Calculated properties

HSE06@PBE run on low cristobalite (silicon dioxide), at 1.5 GPa finished: computed Eg^dir = 7.588 eV [experiment: SiO2 (P42/mnm) at ambient pressure: optical gap 8.75 eV (single crystal, 290 K, optical absorption threshold)]
DFT-PBEsol run on InGaN2 in R-3m, -2% biaxial strain in the (0001) plane finished: computed band gap = 0.6 eV [experiment: In0.5Ga0.5N (alloy, wurtzite, P63mc): band gap 1.75 eV (film, 295 K, optical absorption)]
DFT (r2SCAN) run on B20 PtAl in P213, at 3 GPa finished: density of states within about 0.2 eV of the Fermi energy = 0.152 states/eV per atom
optB88-vdW run on ZrHf3N4 in P-6m2 finished: density of states within about 0.2 eV of the Fermi energy = 0.273 states/eV per atom
DFT-PBEsol run on AlB2-type zirconium diboride finished: elastic modulus C33 = 455.7 GPa, elastic modulus C44 = 265.1 GPa, max. Γ phonon freq. (computed cell) = 781.3 cm⁻¹, polycrystalline Poisson's ratio ν (Hill average) = 0.134, isotropic aggregate VP = 9.635 km/s, transverse elastic wave velocity in the polycrystal = 6.265 km/s [experiment: C33 436 GPa (single crystal, 300 K, rectangular parallelepiped resonance), C44 247.5 GPa (single crystal, 300 K), Poisson's ratio 0.144 (AlB2 type)]
DFT (r2SCAN) run on indium monotelluride-II, at 8 GPa finished: volume = 27 Å^3/atom [experiment: InTe (Fm-3m) at ambient pressure: volume 29.22 Å³/atom (diffraction)]
GW (G0W0 from PBE) run on CuAu-ordered GaAlN2 in P-4m2 finished: computed band gap = 4.3 eV
MS2 run on GaBAs2 in P-4m2, -1.2% biaxial strain in the (001) plane finished: computed Eg^dir = 0.994 eV
DFT-PBEsol run on hexagonal diamond silicon in P63/mmc finished: lowest optical-branch frequency at the BZ center (negative for an imaginary mode) = 94.01 cm⁻¹, lattice thermal conductivity at 300 K, averaged over x, y and z = 98.14 W/m-K, basal-plane (⊥ c) lattice thermal conductivity at T = 300 K = 105.2 W/m-K, κL along the c axis at 300 K = 83.93 W/m-K, directionally averaged lattice thermal conductivity at 300 K without isotope scattering = 102.7 W/m-K [experiment: Si (Fd-3m): thermal conductivity 150 W/(m K) (bulk), thermal conductivity 145 W/(m K); Si (diamond, Fd-3m): thermal conductivity 1.45 W/(cm K) (300 K)]
MACE-MPA-0 (machine-learned potential) run on Ti2CuAl in I4/mmm finished: elastic modulus C44 = 94.84 GPa, polycrystalline Poisson's ratio ν (Hill average) = 0.311, isotropic aggregate VP = 5.797 km/s, transverse elastic wave velocity in the polycrystal = 3.039 km/s, Debye temperature from elastic constants = 407.0 K
DFT-PBEsol run on fcc gold, +3% biaxial strain in the (110) plane, other dimensions held finished: λe-ph = 0.233, 300 K electron mean free path = 25.26 nm [experiment: unstrained Au (Fm-3m): electron–phonon coupling constant 0.13 (femtosecond pump-probe reflectivity)]
DFT (r2SCAN) run on CsCl-type PdSc finished: density of states within about 0.4 eV of the Fermi energy = 0.637 states/eV per atom